Calculated properties

| formula | space group | case | functional | remark | result | experiment |
|---|---|---|---|---|---|---|
| Au | Fm-3m | -3% uniaxial strain along [001] | PET-MAD-S 1.6 (machine-learned potential) | - | mean atomic volume 18 Å³/atom | unstrained Au (Fm-3m): volume 16.88 Å³/atom (293 K, diffraction) |
| PbSc3 | P6_3/mmc | - | HSE06 | without LO-TO splitting | ω_max(Γ) 242 cm-1 | - |
| TiHf3CN3 | Pm-3m | - | PBEsol | - | Poisson's ratio (Voigt–Reuss–Hill average) 0.226; speed of sound (longitudinal, polycrystalline) 6.688 km/s; polycrystalline transverse sound velocity 3.978 km/s; θ_D^el 587.0 K | - |
| L12 Pt3Mn | - | - | PBEsol+DMFT | - | largest long-lived d-shell local moment in the paramagnetic state 3.959 μB; instantaneous d-shell moment (maximum over sites) 4.066 μB | - |
| SrCa2Se3 | P-3m1 | - | PBEsol+SOC | - | hole effective mass (harmonic mean over directions) 0.377 mₑ | - |
| SnNi3Ge2 | P6/mmm | - | PBEsol | - | density of electronic states g(E) within roughly 0.2 eV on either side of the Fermi level 0.600 states/eV per atom; arithmetic mean of the Voigt and Reuss shear moduli 63.07 GPa; Hill-averaged Young's modulus 165.4 GPa; elastic stiffness c11 233.2 GPa; elastic stiffness c12 113.0 GPa; elastic stiffness c13 93.54 GPa | - |
| ZrAgKF6 | P312 | - | r2SCAN | - | unit-cell parameter a 6.059 Å; D_calc 3.529 g/cc; mean nearest-neighbour (NN) spacing 2.143 Å; shortest center-to-vertex distance in the Ag coordination polyhedron 2.465 Å; distance from Ag to its farthest first-shell neighbor 2.465 Å | - |
| NbLa2KO6 | C2/m | +1.5% biaxial strain parallel to (010) | PET-OMat-S (machine-learned potential) | without LO-TO splitting | ω_max(Γ) 752 cm-1 | - |
| Hf2V3Pt | R-3m | - | PBEsol+DMFT | - | largest long-lived d-shell local moment in the paramagnetic state 0.247 μB; instantaneous d-shell moment (maximum over sites) 1.918 μB; QP mass enhancement 1.254 | - |
| PtLa | P6_3/mmc | - | MS-PBEl | - | E_f -1.1 eV/atom | PtLa (Cmcm): formation enthalpy -199 kJ/mol (298 K, high temperature calorimetry) |
| Cd4ZnS3Se2 | R3m | - | TM | - | E_f -0.6 eV/atom | - |
| K2RbP | Fm-3m | - | PBEsol | - | arithmetic mean of the Voigt and Reuss shear moduli 9.37 GPa; Hill-averaged Young's modulus 23.83 GPa; elastic stiffness c11 23.99 GPa; elastic stiffness c12 14.06 GPa; elastic stiffness c44 14.31 GPa | - |
| CaCs2H2F2 | I4/mmm | - | PBEsol | - | calculated band gap E_g 3.3 eV | - |
| OsRuFe2P8 | C2/m | +1% uniaxial strain along [001] | SevenNet-0+D3(BJ) (machine-learned potential) | without LO-TO splitting | ω_max(Γ) 425 cm-1 | - |
| Zr2TiS3H3Br3 | Cm | - | MACE-MPA-0+D3(BJ) (machine-learned potential) | - | minimum optical phonon frequency ω_min at the Γ point (imaginary modes negative) 113.5 cm-1 | - |
| AlGaNP | Pmc2_1 | under 6 GPa pressure | HSEsol | - | calculated band gap E_g 1.1 eV | - |